Simulation summary

| compound | space group | case | functional | remark | result | experiment |
|---|---|---|---|---|---|---|
| La₂RuAlO₆ | P4/mmm | - | DFT (r2SCAN) | - | net magnetic moment 0.10 μB per atom | - |
| WMoO6 | Imma | +2.4% uniaxial strain along [001] | DFT (PBE) | doubtful: the gap is so narrow that the bands may be crossed or inverted | calculated smallest direct gap 0.135 eV | - |
| ordered Mg₀.₅Zn₀.₅Ni | Fm3̄m | using the MgNi₂Sn cell parameters | DFT (PBEsol) | - | net magnetic moment 0.00 μB per atom | - |
| ordered Ge₀.₂₅Si₀.₇₅ | R3m | - | DFT (PBE) | - | lattice constant a 3.919 Å; lattice constant c 19.20 Å; density 3.061 g/cm³; mean distance to the nearest neighbour 2.384 Å; shortest distance from Ge to its first shell of neighbours 2.411 Å; longest distance from Ge to its first shell of neighbours 2.432 Å | - |
| 1T-stannic selenide | - | - | PBE+D3(BJ) | - | density 5.984 g/cm³; mean distance to the nearest neighbour 2.731 Å; lattice constant a 3.841 Å; lattice constant c 6.008 Å; mean distance from the Sn site to its 6 nearest neighbours 2.731 Å | density 6.01 g/cm³ (trigonal), a = 3.811 Å (CdI2 type (C6)) |
| TaMoSe4 | P-6m2 | +1.2% uniaxial strain along [1-100] | PBE+D3(BJ) | - | density of states within about 0.2 eV of the Fermi level 0.437 states/eV per atom; energy relative to the unstrained cell 1.378 meV/atom; uniaxial stress, positive in tension 1.826 GPa | - |
| IrCu₃Al₈ | C2 | - | MACE-MPA-0 (machine-learned potential) | - | formation energy -0.31 eV per atom | - |
| ScGaAl₂O₆ | R3 | +1% strain applied along the [0001] axis | DFT (PBEsol) | - | energy relative to the unstrained cell 0.731 meV/atom; uniaxial stress, positive in tension 2.774 GPa | - |
| ordered GaP₀.₅Sb₀.₅ | R3̄m | - | rev-vdW-DF2 | doubtful: it includes the strain energy of another functional's geometry | formation energy -0.01 eV per atom | - |
| titanium orthosilicate | Cmmm | - | PBEsol+U | - | mean electron effective mass 0.87 electron masses | - |
| In₂Ga₂SSe₃ | R3m | - | PET-OMAD-S+D3(BJ) (machine-learned potential) | - | volume 24.3 Å³ per atom | - |
| HfZr₂SiO₈ | I4̄ | under an applied pressure of 20 GPa | GLLB-SC | doubtful | hole mass (harmonic mean over directions) 2.419 m_e | - |
| hcp elemental iron | - | - | DFT (PBE) | doubtful | density of states within about 0.2 eV of the Fermi level 1.277 states/eV per atom; mean Fermi velocity 3.592 10⁵ m/s | - |
| Na₂HfMoO₆ | R3 | +1.5% strain applied along the [11̄00] axis | PET-OMat-S (machine-learned potential) | - | energy relative to the unstrained cell 0.824 meV/atom; uniaxial stress, positive in tension 2.320 GPa | - |
| MoNi₄ | I4/m | - | DFT (PBEsol) | - | calculated band gap 0.00 eV | band gap 0 eV (metallic, no gap) |
| MnFe₂ | Fmmm | +4.5% shear, axes [001] and [100] | DFT (PBEsol) | - | net magnetic moment 1.71 μB per atom | - |